Computed values

Task: estimate the DFT-LDA result for CuBiTe2 [R3m].
Answer: density of states N(E) averaged over approximately EF ± 0.2 eV 0.399 states/eV per atom and mean magnitude of the group velocity on the Fermi surface 4.410 10⁵ m/s

Task: estimate the MS2 result for V2CO [#187].
Answer: density of states N(E) averaged over approximately EF ± 0.2 eV 0.355 states/eV per atom and mean magnitude of the group velocity on the Fermi surface 2.615 10⁵ m/s

Q: What does GGA-PBE give for rock-salt titanium carbide [#225]?
A: The density of states N(E) averaged over approximately EF ± 0.2 eV is 0.147 states/eV per atom.

Q: What does PBE+D3(BJ) give for Ga2B2N3As [#25]?
A: The density of states N(E) averaged over approximately EF ± 0.2 eV is 0.170 states/eV per atom.

Q: What does GGA-PBE give for Ni3Zn2Al [#123] (+2.4% strain applied along the [110] axis)?
A: The density of states N(E) averaged over approximately EF ± 0.2 eV is 0.541 states/eV per atom, the strain energy per atom is 0.960 meV atom⁻¹ and the uniaxial stress (+ tensile, − compressive) is 0.452 GPa.

Task: estimate the RPBE result for B2 NbRu [#221].
Answer: density of states N(E) averaged over approximately EF ± 0.2 eV 1.655 states/eV per atom and mean magnitude of the group velocity on the Fermi surface 3.211 10⁵ m/s

Q: What does r2SCAN meta-GGA give for CdCuO2 [#123] (with the lattice vectors of CaCuO2)?
A: The density of states N(E) averaged over approximately EF ± 0.2 eV is 0.174 states/eV per atom and the mean magnitude of the group velocity on the Fermi surface is 6.639 10⁵ m/s.

Q: What does GGA-PBEsol give for Sn5Ge3 [#215] ((001) in-plane biaxial strain of +1.2%)?
A: The density of states N(E) averaged over approximately EF ± 0.2 eV is 0.071 states/eV per atom, the strain energy per atom is 1.915 meV atom⁻¹ and the mean in-plane stress σ∥ (positive = tensile) is 0.885 GPa.

Task: estimate the GGA-PBEsol result for Cu3PAs [#187] (under an applied pressure of 4 GPa).
Answer: density of states N(E) averaged over approximately EF ± 0.2 eV 0.726 states/eV per atom

Q: What does GGA-PBEsol give for NbAl [#67] (remark: doubtful: it relaxed to a cell whose proportions differ from the given one's by over 8%)?
A: The density of states N(E) averaged over approximately EF ± 0.2 eV is 0.513 states/eV per atom and the mean magnitude of the group velocity on the Fermi surface is 4.889 10⁵ m/s.

Q: What does DFT-LDA give for FeMn2Sn [#225]?
A: The density of states N(E) averaged over approximately EF ± 0.2 eV is 0.785 states/eV per atom, the mean magnitude of the group velocity on the Fermi surface is 2.653 10⁵ m/s, the spin polarization near the Fermi level is -6.16 % and the maximum local spin moment is 2.653 Bohr magnetons.

Q: What does WC give for GdNi5 [P6/mmm]?
A: The density of states N(E) averaged over approximately EF ± 0.2 eV is 1.175 states/eV per atom and the spin polarization near the Fermi level is -4.78 %.

Task: estimate the GGA-PBE result for MoReP2 [#164] (with the lattice vectors of MoHfP2).
Answer: density of states N(E) averaged over approximately EF ± 0.2 eV 0.684 states/eV per atom

Task: estimate the GGA-PBEsol result for fcc platinum.
Answer: density of states N(E) averaged over approximately EF ± 0.2 eV 1.761 states/eV per atom, mean magnitude of the group velocity on the Fermi surface 4.385 10⁵ m/s, G_VRH 67.21 GPa, isotropic Young's modulus in the Voigt–Reuss–Hill (VRH) scheme 187.2 GPa, elastic stiffness c11 362.0 GPa and elastic stiffness c12 255.2 GPa
In experiments on it, the shear modulus is 64.1 GPa, the Young's modulus is 170 GPa (fcc), the C11 is 358 GPa (extrapolated to 0 K) and the C12 is 245.8 GPa (single crystal, 300 K, inelastic X-ray scattering).

Q: What does SCAN give for In2Ga2SbBi3 [#6] (remark: doubtful)?
A: The density of states N(E) averaged over approximately EF ± 0.2 eV is 0.255 states/eV per atom.

Task: estimate the LAK result for Au [Im-3m] (remark: doubtful).
Answer: density of states N(E) averaged over approximately EF ± 0.2 eV 0.272 states/eV per atom

Task: estimate the r2SCAN meta-GGA result for SrMg3 [#194].
Answer: density of states N(E) averaged over approximately EF ± 0.2 eV 0.656 states/eV per atom

Q: What does WC give for TiTaC2 [R-3m] (on the lattice of HfTaC2)?
A: The density of states N(E) averaged over approximately EF ± 0.2 eV is 0.331 states/eV per atom and the mean magnitude of the group velocity on the Fermi surface is 6.213 10⁵ m/s.

Q: What does DFT-LDA give for InCo [#221]?
A: The density of states N(E) averaged over approximately EF ± 0.2 eV is 0.777 states/eV per atom, the mean magnitude of the group velocity on the Fermi surface is 2.928 10⁵ m/s, the spin polarization near the Fermi level is 23.15 % and the maximum local spin moment is 0.224 Bohr magnetons.

Q: What does PBE+D3(BJ) give for Li3La [#123]?
A: The density of states N(E) averaged over approximately EF ± 0.2 eV is 1.589 states/eV per atom and the mean magnitude of the group velocity on the Fermi surface is 1.822 10⁵ m/s.

Task: estimate the GGA-PBEsol result for Mn3Fe5 [#35] (under an applied pressure of 9 GPa).
Answer: density of states N(E) averaged over approximately EF ± 0.2 eV 1.304 states/eV per atom, spin polarization near the Fermi level 40.07 % and maximum local spin moment 2.075 Bohr magnetons

Q: What does GGA-PBEsol give for D022 titanium trialuminide?
A: The density of states N(E) averaged over approximately EF ± 0.2 eV is 0.444 states/eV per atom and the mean magnitude of the group velocity on the Fermi surface is 4.563 10⁵ m/s.

Q: What does GGA-PBEsol give for Laves phase RbBi2 (remark: doubtful: the k-mesh, or the interpolation on it, may be too coarse)?
A: The density of states N(E) averaged over approximately EF ± 0.2 eV is 0.680 states/eV per atom.

Q: What does GGA-PBEsol give for Hf6CN3 [#6]?
A: The density of states N(E) averaged over approximately EF ± 0.2 eV is 0.515 states/eV per atom.